First-principles data

tetragonal W3Mo in P4/nmm, no. 129 / optB88-vdW / average volume per atom: 16 Å³ per atom
trigonal SnGe7C4 in P3m1, no. 156, uniaxial strain ∥ [11-20]: -0.5% / r2SCAN / average volume per atom: 16 Å³ per atom
tetragonal SnCd4Se5 in I-4, no. 82 / HSE06 / average volume per atom: 31 Å³ per atom
hexagonal CaPdO3 in P6322, no. 182 / SevenNet-0 (machine-learned potential) / average volume per atom: 14 Å³ per atom
Cu2InGaTe4 in I-4 / HSE06 / average volume per atom: 29 Å³ per atom
AgMnO2 in C2/m, -2% biaxial strain in the (100) plane / PBEsol (remark: not the ground state) / average volume per atom: 12 Å³ per atom
triclinic MoN2F4 in P-1, no. 2, under an applied pressure of 2 GPa / rVV10 / average volume per atom: 14 Å³ per atom
BaLaAuS2Se in Cmcm / PBEsol / average volume per atom: 26 Å³ per atom
Cd2SeTe in Pmc21 / PBEsol / average volume per atom: 31 Å³ per atom
GaAl6Sb3As4 in C2/m / HSE06 / average volume per atom: 20 Å³ per atom
tetragonal BeHgS2 in I-42d, no. 122 / r2SCAN / average volume per atom: 19 Å³ per atom
Ti2VC3 in P-3m1 / HSE06 / average volume per atom: 9 Å³ per atom
trigonal Zn2Hg2SeTe3 in P3m1, no. 156, (10-10) in-plane biaxial strain of -1.6% / r2SCAN / average volume per atom: 30 Å³ per atom
Hg3SeTe2 in P63mc / Stillinger-Weber (force field) / average volume per atom: 32 Å³ per atom
tetragonal In2Al2P3As in P-4m2, no. 115, uniaxial strain ∥ [110]: -1.5% / r2SCAN / average volume per atom: 23 Å³ per atom
trigonal BeZn2S3 in P3m1, no. 156 / HSE06 / average volume per atom: 18 Å³ per atom
AlOCl in Pmmn / HSE06+D3(BJ) / average volume per atom: 14 Å³ per atom [lab value: volume 16.71 Å³/atom (diffraction)]
LaFClI in R3m, +0.75% biaxial strain in the (0001) plane / r2SCAN+D3(BJ) / average volume per atom: 28 Å³ per atom
tetragonal WRh2Ni in I4/mmm, no. 139 / HSE06 / average volume per atom: 13 Å³ per atom
rhombohedral CsScTe2 in R-3m, no. 166 / LDA / average volume per atom: 33 Å³ per atom
tetragonal MoFe3Si2 in P4/mmm, no. 123 / r2SCAN / average volume per atom: 11 Å³ per atom
CaMgLaWO6 in Cm / r2SCAN / average volume per atom: 13 Å³ per atom
tetragonal KCuC2 in P4/mmm, no. 123 / HISS+SOC / average volume per atom: 23 Å³ per atom [lab value: KCuC2 (P42/mmc): volume 22.92 Å³/atom (diffraction)]
monoclinic InTaSe4 in P2/c, no. 13 / PBEsol / average volume per atom: 24 Å³ per atom